Calculated properties

Within HSE06+D3, ilmenite-type TiSnO3 in R-3 is found to have a calculated energy band gap of 1.72 eV. In the lab, it shows a band gap of 1.82 eV (powder, diffuse reflectance). Within hybrid DFT (HSE06), Ag2ZnSnTeS3 in Cm, No. 8 is found to have a calculated energy band gap of 0.93 eV. Y2CSe in P6_3/mmc, No. 194 was studied in hybrid DFT (HSE06), where its calculated energy band gap equals 0.51 eV. BaB2S4 in Cc, No. 9 was studied in hybrid DFT (HSE06), where its calculated energy band gap equals 3.68 eV. monocalcium dialuminate in C2/c, No. 15 was studied in hybrid DFT (HSE06), where its calculated energy band gap equals 5.82 eV. Within DD-r2SCANH with spin-orbit coupling, CuScS2 in P3m1, No. 156 is found to have a calculated energy band gap of 1.81 eV. Experiment gives it a band gap of 2.05 eV (powder, diffuse reflection spectroscopy). Within DFT (r2SCAN), Sc5SeS4 in R-3m, No. 166 is found to have a calculated energy band gap of 0.00 eV. Within hybrid DFT (HSE06), Ag2CdSiTe3S in Cm, No. 8 is found to have a calculated energy band gap of 1.13 eV. Within hybrid DFT (HSE06), CuAlGeS4 in I-4, No. 82 is found to have a calculated energy band gap of 3.10 eV. lanthanum monogermanide in Cmcm, No. 63 was studied in hybrid DFT (HSE06), where its calculated energy band gap equals 0.00 eV. In the lab, LaGe (Pnma) shows a band gap of 0 eV (a metal, no gap). C8N2F4 in C2, No. 5 was studied in r2SCAN+rVV10, where its calculated energy band gap equals 3.01 eV. Within r2SCANh, monoclinic zirconium(IV) oxide in P2_1/c, No. 14 is found to have a calculated energy band gap of 5.05 eV. As measured, it has a band gap of 5.5 eV.